First-principles data

Compound  Space group  Functional  Result  experimental value
hexagonal Ga2Th  P6/mmm, No. 191  r2SCAN  cell length a 4.236 angstrom; c-axis lattice parameter 4.286 angstrom  a = 4.249, c = 4.253 Å (diffraction)
orthorhombic N3PTi  Amm2, No. 38  PBE  cell length a 2.837 angstrom; cell length b 5.342 angstrom; c-axis lattice parameter 8.582 angstrom  -